DFT results

We ran HSE06+D3(BJ) on a 2D form of ZrBrCl (R3m) (3-layer slab) and found that its theoretical minimum direct band gap is 1.411 eV and its hole effective mass (harmonic mean over directions) is 0.405 m0. We ran HSE06 on a (11$\bar{2}$0)-oriented film of SrBiO$_3$ (thickness ≈ 12 Å, indices referred to the ordered cell) and found that its theoretical minimum direct band gap is 2.225 eV. We ran PBEsol on the (11$\bar{2}$0) facet of α-Ga$_2$O$_3$ (7.5 Å thick) and found that its theoretical minimum direct band gap is 1.619 eV. As measured, bulk Ga2O3 (α (corundum), R-3c) has a smallest direct gap of 5.3 eV. When the (100) facet of LaY$_4$As$_5$ (C2/m) (11.9 Å thick) is calculated with BLYP (remark: doubtful: the gap is so narrow that the bands may be crossed or inverted), the theoretical minimum direct band gap is 0.346 eV. We ran HSE06 on the (101) facet of Ag$_2$HgI$_4$ (I$\bar{4}$2m) (11.3 Å thick) and found that its theoretical minimum direct band gap is 2.688 eV. Experiment gives Ag2HgI4 (I-4) a band gap of 2.45 eV (nanostructure, diffuse reflectance). We ran r²SCAN on the (010) facet of InGaS$_2$Se (Cm) (5.7 Å thick) and found that its theoretical minimum direct band gap is 2.130 eV. When the (11$\bar{2}$0) facet of CsHgBiF$_6$ (P312) (9.4 Å thick) is calculated with PBEsol, the theoretical minimum direct band gap is 2.975 eV. When the (100) facet of perovskite SrHfS$_3$ (Pnma) (10.6 Å thick) is calculated with HISS+SOC, the theoretical minimum direct band gap is 2.932 eV. We ran HSE06 on a (100)-oriented film of Rb$_2$NiSb$_2$ (approximately 7 Å thick, indexed in the ordered unit cell, with Bi on the outermost Sb sites) and found that its theoretical minimum direct band gap is 1.256 eV. We ran HSE06 on the (100) facet of CsRbOsO$_4$ (I$\bar{4}$) (6.6 Å thick) and found that its theoretical minimum direct band gap is 2.588 eV. When the (110) facet of ZnV$_2$O$_6$ (Amm2) (3.7 Å thick) is calculated with HISS, the theoretical minimum direct band gap is 5.008 eV. As measured, bulk ZnV2O6 (C2/m) has a smallest direct gap of 2.6 eV (powder, diffuse reflectance). We ran r²SCAN on the (100) facet of orthorhombic antiperovskite Sr$_3$SiO (14.1 Å thick) and found that its theoretical minimum direct band gap is 0.268 eV. Measurements on Sr3SiO (Pnma) find an optical gap of 0.84 eV (from a Tauc plot for a direct gap, at room temperature, by diffuse reflectance, on a pressed powder).